Mg2GeO4 (Imma), P = 16 GPa by DFT (r2SCAN) (remark: without LO-TO splitting) -> highest zone-center phonon frequency 873 cm⁻¹ [measured: Mg2GeO4 (Fd-3m) at ambient pressure: highest zone-centre phonon 777 cm⁻¹ (powder, Raman)]
GaAl4 (I4/m) by DFT (PBEsol) (remark: without LO-TO splitting) -> highest zone-center phonon frequency 296 cm⁻¹
Co3Ni (Pm-3m), at 1.5 GPa by DFT (LDA) (remark: without LO-TO splitting) -> highest zone-center phonon frequency 275 cm⁻¹
RuKSe2 (R3m) by DFT (r2SCAN) (remark: without LO-TO splitting) -> highest zone-center phonon frequency 220 cm⁻¹